rhombohedral sodium lead tin chloride Na2PbSnCl6 [R3, #146]; PET-OMat-S (machine-learned potential); volume per atom 29.7 Å^3/atom
monoclinic rubidium lanthanum bismuth telluride Rb2LaBiTe4 [P2/m, #10]; PET-OMAD-S (machine-learned potential); volume per atom 38.9 Å^3/atom
Ti2Ni [I4/mmm], +2.4% biaxial strain in the (001) plane; LDA; volume per atom 13.9 Å^3/atom [experiment: unstrained Ti2Ni (Fd-3m): volume 15.11 Å³/atom (diffraction)]
La3YIn2Se3S3 [Cm]; r2SCAN+SOC; volume per atom 27.6 Å^3/atom
monoclinic CuAgGe4P6 [Cm, #8]; HSEsol; volume per atom 19.5 Å^3/atom
orthorhombic Ag2HgGeS2Te2 [Fmm2, #42]; PET-OMat-S (machine-learned potential); volume per atom 28.5 Å^3/atom
orthorhombic BaZnTe2O7 [Ama2, #40], -2% equibiaxial strain in (001); GGA-PBEsol; volume per atom 13.7 Å^3/atom [experiment: unstrained BaZnTe2O7 (Ama2): volume 14.12 Å³/atom (296 K, diffraction)]
tetragonal Nb4CN2 [I-4m2, #119]; PET-MAD-S 1.6 (machine-learned potential); volume per atom 12.3 Å^3/atom
monoclinic Nb3RuCN3 [Pm, #6]; optPBE-vdW; volume per atom 11.0 Å^3/atom
rhombohedral Co-Ni-Ag compound CoNi2Ag [R-3m, #166]; PET-OMat-S (machine-learned potential); volume per atom 12.6 Å^3/atom
orthorhombic calcium magnesium carbide CaMgC3 [Pmn2_1, #31]; GGA-PBEsol; volume per atom 14.4 Å^3/atom
tetragonal titanium vanadium nitride TiV2N [P4/nmm, #129]; r²SCAN; volume per atom 11.6 Å^3/atom
trigonal Nb3Se2Te4 [P3m1, #156], P = 2 GPa; r2SCAN+rVV10; volume per atom 24.9 Å^3/atom
Be3Cd2Zn2Te7 [R3m]; optB86b-vdW; volume per atom 27.7 Å^3/atom
hcp Au [P63/mmc]; GGA-PBEsol; volume per atom 17.0 Å^3/atom [experiment: volume 17.77 Å³/atom (diffraction)]
rhombohedral Na3MoO3F3 [R3, #146], -1.5% equibiaxial strain in (0001); r²SCAN; volume per atom 12.9 Å^3/atom [experiment: unstrained Na3MoO3F3 (R3): volume 13.31 Å³/atom (diffraction)]